Computed values

| compound | space group | case | method | remark | result | expt. |
|---|---|---|---|---|---|---|
| strained Si(100) (ε = −3%) with CH3NH2 adsorbed at a Ge–Si surface dimer | - | - | CCSD(T) embedded in MP2 | - | binding energy of the intact molecule 1.24 eV; barrier to moving the hydrogen 1.00 eV; binding energy of the split molecule 2.02 eV; energy released on splitting 0.780 eV | - |
| MoSe2: monolayer MoSe2 with 3 H added and 2 Se removed, structure aabb47 | - | - | r2SCAN | - | energy from the start -3.54 eV | - |
| Ba3PN | P63/mmc | (11-20) surface | r2SCAN+rVV10 | perhaps lowered by a distortion | surface energy 0.61 J/m² | - |
| LuAgTe2 | P-42_1m | H interstitial (H_i) | the study of a defect (r2SCAN+rVV10, against HSE06's band edges) | - | defect's formation energy in mid-gap, under the growth that favours it 1.97 eV; formation energy of interstitial H⁺ at the valence-band top, from H2 gas 1.46 eV | - |
| RhZnSb | Pnma | - | PBEsol | - | calculated band gap 0.00 eV | - |
| lutetium nickel borocarbide (LuNi2B2C) | I4/mmm | (112) face, without spin polarization | r2SCAN | - | work function 4.21 eV | - |
| HfCu4In | P6_3mc | - | r2SCAN | - | formation energy -0.13 eV per atom | - |
| MgRh3H4 | Pm-3m | - | r2SCAN+rVV10 | - | density 8.69 g/cm³; energy above competing phases 18 meV/atom; cohesive energy 3.78 eV/atom; states at Fermi level 0.41 per eV per atom | - |
| RbK2GdV2O8 | P-3m1 | - | r2SCAN | the magnetic order is undecided | net magnetic moment 0.50 μB per atom | - |
| YPtSb | F-43m | - | r2SCANh | - | calculated band gap 0.93 eV | band gap = 0.16 eV (high-temperature resistivity) |
| Hf3GeO8 | I-42m | - | r2SCAN | - | net magnetic moment 0.00 μB per atom | - |
| HfO2: polar orthorhombic HfO2 with 1 N, 1 Ti and 1 H added, and 1 Hf and 2 O removed, in charge state +2, structure 41046b | - | - | PBEsol | - | energy from the start -0.33 eV | - |
| LaRhSb | F-43m | (100) surface | r2SCAN | - | work function 3.60 eV | - |
| ErCo4B4 | P4_2/nmc | - | r2SCAN | - | formation energy -0.45 eV per atom | - |
| Ruddlesden-Popper Sr2FeO4 | - | neutral vacant O site (Va_O), oxygen-rich environment | r2SCAN+U | - | formation energy 1.76 eV | - |
| CaAuPb | P-6m2 | (11-20) surface | r2SCAN | - | work function 3.79 eV | - |
| zinc oxide (ZnO) | F-43m | - | r2SCAN+rVV10 | - | net magnetic moment 0.00 μB per atom | ZnO (P63mc): saturation moment per atom = 0.0045 μB (298 K, defect-induced, 480 nm sputtered oxygen-tuned film; thicker films diamagnetic, SQUID magnetometry) |
| Ti2Sb | I4/mmm | - | r2SCAN+rVV10 | - | formation energy -0.56 eV per atom | - |
| TlSn2Cl5 | I4/mcm | In atom occupying a Sn lattice site (In_Sn) | r2SCAN+rVV10 | - | room-temperature width of the emission band 0.61 eV; defect's Huang-Rhys factor 69.3 | - |
| Sb impurity in Ag at 430 °C and −1.5 GPa | - | - | PBEsol barriers and modes in the five-frequency model | positive pressure is hydrostatic tension | log10 of the solute's D in cm²/s -14.04 | - |
| LiMgFe4P4 | Cmmm | (010) surface | RPBE | - | barrier to splitting gaseous N2 in RPBE 2.30 eV; barrier to splitting adsorbed N2 in RPBE 2.62 eV; transition-state energy for splitting N2 in RPBE 2.30 eV; adsorption energy of whole N2 in RPBE -0.33 eV; energy of N2's fragments side by side in RPBE 0.74 eV | - |
| perovskite-type rubidium tantalate | - | - | r2SCAN | - | net magnetic moment 0.00 μB per atom | - |
| Ag2MgF4 | I4/mmm | - | rev-vdW-DF2 | - | volume 13.5 Å³ per atom | - |
| TlBiO2 | C2/c | - | r2SCAN | - | net magnetic moment 0.00 μB per atom | - |